At the HSE06@PBE level, SnGe2SiO8 [C2/m, No. 12] (+1% isotropic strain within the (001) plane) shows a calculated band gap Eg of 3.64 eV.
According to HSE06@PBE, ε-Bi2O3 [Pccn] (-1% biaxial strain in the (100) plane) has a calculated band gap Eg of 3.27 eV. Experimentally, unstrained Bi2O3 (α, monoclinic, P21/c) has a band gap of 2.85 eV.
According to PBEsol, lead copper hafnium oxide (PbCuHfO4) [I4mm, No. 107] (fixed BaCuHfO4 cell) has a calculated band gap Eg of 0.00 eV.
At the HSE06 level, Mg4TeSe3 [R3m] shows a calculated band gap Eg of 2.37 eV.
According to HSE06, spinel MnIn2O4 (-1.5% isotropic strain within the (001) plane) has a calculated band gap Eg of 2.10 eV.
At the GW (G₀W₀@PBEsol) level, cubic CsSnBr3 shows a calculated band gap Eg of 1.14 eV.
At the PBE level, barium cadmium tantalum oxide (Ba3CdTa2O9) [P-3m1, No. 164] shows a calculated band gap Eg of 3.50 eV.
According to WC, Pb3S2Se [I4/mmm, No. 139] has a calculated band gap Eg of 0.33 eV.
According to GW (G₀W₀@PBE), Ga2AlAs2Sb [I-4m2, No. 119] has a calculated band gap Eg of 0.85 eV.
According to PBEsol, Ge2AlTaO6 [Fm-3m, No. 225] has a calculated band gap Eg of 1.99 eV.
At the LDA level, ordered Hf0.8Zr0.2C [R-3m, No. 166] shows a calculated band gap Eg of 0.00 eV.
At the HSE06 level, In3As2P [P3m1] shows a calculated band gap Eg of 0.71 eV. In experiments on In3As2P (alloy, F-43m), the band gap is 0.7 eV (0 K, transmission edge and photoluminescence).
At the PBE level, Fe3Ag3Ga2 [Pmmm] shows a calculated band gap Eg of 0.00 eV.
At the PBE0 level, Ba2ZrTiO6 [Fm-3m] shows a calculated band gap Eg of 4.50 eV. As measured, Ba2ZrTiO6 (alloy, Pm-3m) has a band gap of 3.3 eV (diffuse reflectance).
At the GLLB-SC level, Pb2MoWO8 [I-4] shows a calculated band gap Eg of 4.09 eV.
According to vdW-DF-cx, CdGa2PbO6 [P-3m1] has a calculated band gap Eg of 0.00 eV.
According to PBE0@PBE, Al4P2AsSb [Pmm2, No. 25] ([100] axis strained by +1.5%, remaining dimensions unchanged) has a calculated band gap Eg of 1.96 eV.
According to HSE06@PBE, NaNbO3 [Amm2] has a calculated band gap Eg of 3.92 eV. In the lab, NaNbO3 (Pbcm) shows a band gap of 3.4 eV (approximate typical value).
At the PBEsol level, titanium chromium carbide (TiCr4C5) [R-3m, No. 166] shows a calculated band gap Eg of 0.00 eV.
At the r²SCAN+rVV10 level, Sb3AsSe3 [R3m, No. 160] shows a calculated band gap Eg of 1.34 eV.
According to PBEsol, strontium titanium oxide (SrTiO3) [Amm2, No. 38] has a calculated band gap Eg of 1.99 eV. In the lab, SrTiO3 (Pm-3m) shows a band gap of 3.2 eV (powder, photoelectrochemical photocurrent spectrum).
At the PBEsol level, Sb2Sn2O7 [Fd-3m, No. 227] shows a calculated band gap Eg of 1.99 eV.
At the PBEsol level, ordered Sn0.1Si0.4Ge0.5 [R3m, No. 160] (+1.6% uniaxial deformation along [0001]) shows a calculated band gap Eg of 0.00 eV.
According to PBE+D3(BJ), TaReSn2S8 [Pmm2] has a calculated band gap Eg of 0.00 eV.